With PBEsol, we obtain for VIr3 [Pm-3m] a V/N of 13.7 Å^3/atom. Experiment gives it a volume of 13.85 Å³/atom (diffraction). With rVV10, we obtain for Zr3S5Te [P3m1] (+1.5% uniaxial strain along [11-20]) a V/N of 24.6 Å^3/atom. With LDA, we obtain for lutetium orthovanadate [Cmcm] an E_form of -3.24 eV/atom. Calculations on Ag2GaSn [P4/mmm] with MACE-MPA-0 (machine-learned potential) yield a c11 of 59.88 GPa, a c12 of 51.01 GPa, a c13 of 48.22 GPa, a c33 of 70.90 GPa and a c44 of -1.17 GPa. Calculations on SrAl2 [Imma] with PBEsol (remark: doubtful) yield a directionally averaged bare plasma frequency of 2.687 eV. Calculations on YPd2Al3 [P6/mmm] with MACE-MPA-0 (machine-learned potential) yield a V/N of 17.8 Å^3/atom. With PET-MAD-S 1.6+D3(BJ) (machine-learned potential), we obtain for LaY2F3At6 [Cm] a bulk modulus B of 23 GPa. Calculations on MnNi5 [Cmmm] (strained +3.38% in shear between [100] and [010]) with optB86b-vdW yield a density of states within about 0.2 eV of the Fermi energy of 1.179 states/eV per atom, a spin polarization P close to the Fermi level of -28.43 % and a largest single-site spin moment (m_max) of 3.159 μ_B. With PBEsol, we obtain for Ru7Ir [P-6m2] a density of states within about 0.2 eV of the Fermi energy of 0.753 states/eV per atom, a Voigt–Reuss–Hill shear modulus of 210.2 GPa, a Young's modulus (Voigt–Reuss–Hill average) of 526.6 GPa, a c11 of 634.7 GPa, a c12 of 211.9 GPa and a c13 of 198.6 GPa. Calculations on La2Pd2O5 [P4_2/m] (strained +4.5% in shear between [001] and [110]) with r²SCAN yield a static dielectric constant ε_0 of 17.7. Calculations on Li2RuBr6 [R-3] with rVV10 yield an E_form of -1.12 eV/atom. Calculations on Pt2AgAu [P2/m] (+2% (001) biaxial strain) with HISS (remark: doubtful) yield a strain energy of 13.58 meV atom⁻¹.